According to r²SCAN, the (110) face of sphalerite ZnTe has an E_vac − E_VBM (semilocal DFT) of 5.40 eV and an electron affinity at the semilocal level of 3.69 eV. Measurements on it find an ionisation energy of 5.76 eV ((110) face). Measurements on ZnTe (cubic, F-43m) find an electron affinity of 3.5 eV.
At the r2SCAN+rVV10 level, the (110) face of Hf3Ni3Sb4 (space group I-43d, #220) (remark: about 0.4 eV less on a face of like energy) shows an E_vac − E_VBM (semilocal DFT) of 5.01 eV and an electron affinity at the semilocal level of 4.34 eV.
At the r2SCAN+rVV10 level, the (110) surface of AgZnGaTe3 (space group I-42d) shows an E_vac − E_VBM (semilocal DFT) of 5.21 eV and an electron affinity at the semilocal level of 4.29 eV.
At the r2SCAN+rVV10 level, the (010) surface of ZnBeSi2N4 (space group Pc) shows an E_vac − E_VBM (semilocal DFT) of 6.70 eV and an electron affinity at the semilocal level of 1.63 eV.
At the r2SCAN+rVV10 level, the (100) face of CdInSbTe (space group Pmm2, #25) shows an E_vac − E_VBM (semilocal DFT) of 4.87 eV and an electron affinity at the semilocal level of 4.54 eV.
According to r2SCAN+rVV10, the (110) face of TlBiO3 (space group Pna21, #33) has an E_vac − E_VBM (semilocal DFT) of 5.69 eV and an electron affinity at the semilocal level of 4.02 eV.
At the r2SCAN+rVV10 level, the (010) face of Ba2ZnSi2O7 (space group C2/c, #15) (atoms: as cut) shows an E_vac − E_VBM (semilocal DFT) of 2.50 eV and an electron affinity at the semilocal level of -2.26 eV.
At the r2SCAN+rVV10 level, the (001) surface of calcium-ferrite-type CaGa2O4 (space group Pnma) (atoms: as cut) shows an E_vac − E_VBM (semilocal DFT) of 8.35 eV and an electron affinity at the semilocal level of 4.24 eV.
According to r2SCAN+rVV10, the (010) face of orthorhombic ZnGeN2 (space group Pna21, #33) (atoms: as cut) has an E_vac − E_VBM (semilocal DFT) of 6.08 eV and an electron affinity at the semilocal level of 3.78 eV.
At the r2SCAN+rVV10 level, the (010) face of MgZn2Se3 (space group Cc, #9) (against: ZnSe) shows an E_vac − E_VBM (semilocal DFT) of 6.16 eV and an electron affinity at the semilocal level of 3.85 eV.
According to r2SCAN+rVV10, the (010) face of Mg2CdTe3 (space group Cc, #9) (atoms: as cut, against: water) has an E_vac − E_VBM (semilocal DFT) of 5.27 eV and an electron affinity at the semilocal level of 2.88 eV.
At the r2SCAN+D3 level, the (101) face of BiScO4 (space group P2/c, #13) (remark: about 1.3 eV less on a face of like energy) shows an E_vac − E_VBM (semilocal DFT) of 7.09 eV and an electron affinity at the semilocal level of 5.47 eV.
At the r2SCAN+rVV10 level, the (0001) face of MgZrO3 (space group R-3, #148) (remark: about 1.3 eV more on a face of like energy) shows an E_vac − E_VBM (semilocal DFT) of 6.06 eV and an electron affinity at the semilocal level of 0.98 eV.
At the r2SCAN+rVV10 level, the (110) surface of MgNbO4 (space group P-1) shows an E_vac − E_VBM (semilocal DFT) of 6.43 eV and an electron affinity at the semilocal level of 2.94 eV.
At the r²SCAN level, the (100) face of CaAlSiN3 (space group P21, #4) (remark: about 0.3 eV more on a face of like energy) shows an E_vac − E_VBM (semilocal DFT) of 3.86 eV and an electron affinity at the semilocal level of 0.02 eV.
At the r2SCAN+D3 level, the (110) surface of Zn4TeSe2S (space group I-42m) shows an E_vac − E_VBM (semilocal DFT) of 5.80 eV and an electron affinity at the semilocal level of 3.85 eV.
According to r2SCAN+rVV10, the (110) surface of Zn3BeS4 (space group I-42m) has an E_vac − E_VBM (semilocal DFT) of 6.43 eV and an electron affinity at the semilocal level of 3.06 eV.
According to r2SCAN+rVV10, the (010) face of AgGaSeS (space group Cc, #9) (atoms: as cut) has an E_vac − E_VBM (semilocal DFT) of 5.35 eV and an electron affinity at the semilocal level of 4.14 eV.
At the r2SCAN+rVV10 level, the (100) face of ordered Mg0.2Hg0.8Te (space group I-4m2, #119) shows an E_vac − E_VBM (semilocal DFT) of 5.11 eV and an electron affinity at the semilocal level of 4.92 eV.
At the r2SCAN+rVV10 level, the (10-10) surface of wurtzite GaN (space group P63mc) (atoms: as cut, against: CdTe) shows an E_vac − E_VBM (semilocal DFT) of 5.86 eV and an electron affinity at the semilocal level of 3.54 eV. Experiment gives it an electron affinity of 4.06 eV ((10-10) face, scanning tunnelling spectroscopy in vacuum). Experiment gives GaN (P63mc) an ionisation energy of 7.5 eV (p-type; sum of electron affinity and band gap).
At the r2SCAN+rVV10 level, the (100) surface of CsYZnTe3 (space group Cmcm) (atoms: as cut) (remark: a learned potential puts a cut that couldn't be used 0.06 J/m² lower) shows an E_vac − E_VBM (semilocal DFT) of 4.40 eV and an electron affinity at the semilocal level of 2.79 eV.
At the r2SCAN+rVV10 level, the (102) surface of Cd4TeSeS2 (space group I-4) shows an E_vac − E_VBM (semilocal DFT) of 5.93 eV and an electron affinity at the semilocal level of 4.76 eV.
According to r²SCAN, the (001) face of BaTiN2 (space group P4/nmm, #129) has an E_vac − E_VBM (semilocal DFT) of 1.79 eV and an electron affinity at the semilocal level of 0.79 eV.
According to r2SCAN+rVV10, the (100) face of Ba2AuInO4 (space group P4/mmm, #123) has an E_vac − E_VBM (semilocal DFT) of 3.02 eV and an electron affinity at the semilocal level of 1.06 eV.
At the r2SCAN+rVV10 level, the (010) face of perovskite HoScO3 (remark: 4f levels left out) shows an E_vac − E_VBM (semilocal DFT) of 4.14 eV and an electron affinity at the semilocal level of -0.99 eV.
At the r²SCAN level, the (010) face of MgAl2GeN4 (space group Pmn21, #31) (remark: about 0.4 eV less on a face of like energy) shows an E_vac − E_VBM (semilocal DFT) of 5.84 eV and an electron affinity at the semilocal level of 1.76 eV.
At the r2SCAN+rVV10 level, the (11-1) face of Cu2Ga2TeSe3 (space group C2, #5) (atoms: as cut, against: water) shows an E_vac − E_VBM (semilocal DFT) of 4.97 eV, an electron affinity at the semilocal level of 4.36 eV, a height of the semi-local DFT conduction band edge above the water reduction level at pH 7 of -0.34 eV, an energy of the water oxidation level at pH 7 relative to the valence band maximum with a nonhybrid functional of -0.29 eV and a semilocal min(HER margin, OER margin) at pH = 7 of -0.34 eV.
At the r²SCAN level, the (100) surface of YInSe3 (space group Pnma) shows an E_vac − E_VBM (semilocal DFT) of 5.94 eV and an electron affinity at the semilocal level of 5.07 eV.
According to r2SCAN+rVV10, the (102) face of Cu2BeGeTe4 (space group I-4, #82) has an E_vac − E_VBM (semilocal DFT) of 5.16 eV and an electron affinity at the semilocal level of 4.83 eV.
According to r2SCAN+rVV10, the (112) face of Al2SiTe (space group P-4m2, #115) (remark: about 0.4 eV more on a face of like energy) has an E_vac − E_VBM (semilocal DFT) of 5.20 eV and an electron affinity at the semilocal level of 4.63 eV.
At the r²SCAN level, the (210) face of MgGa2SiN4 (space group Pmn21, #31) shows an E_vac − E_VBM (semilocal DFT) of 6.12 eV and an electron affinity at the semilocal level of 2.53 eV.
According to r2SCAN+rVV10, the (110) surface of MgCdSi2P4 (space group I-4) (against: water) has an E_vac − E_VBM (semilocal DFT) of 5.70 eV and an electron affinity at the semilocal level of 4.04 eV.